sinnerite (Cu6As4S9): theory against experiment

### Volume
| source | value | notes |
|---|---|---|
| r2SCAN+rVV10 | 18.7 Å³/atom | calculated |
| r²SCAN | 19 Å³/atom | calculated |
| lab | 19.20 Å³/atom | diffraction |
| lab | 18.98 Å³/atom | diffraction |

### Formation energy
| source | value | notes |
|---|---|---|
| r²SCAN | -0.269 eV/atom | calculated |
| r2SCAN+rVV10 | -0.272 eV/atom | calculated |
| lab | -419.5 kJ/mol, or -0.2288 eV/atom | formation enthalpy, 298 K, EMF |
| lab | -434 kJ/mol, or -0.237 eV per atom | formation enthalpy, at 298 K, by electromotive force measurements |

### Density
| source | value | notes |
|---|---|---|
| r2SCAN+rVV10 | 4.53 g/cm³ | calculated |
| r²SCAN | 4.46 g/cm³ | calculated |
| lab | 4.46 g/cm³ | sinnerite, synthetic, calculated from cell, X-ray cell |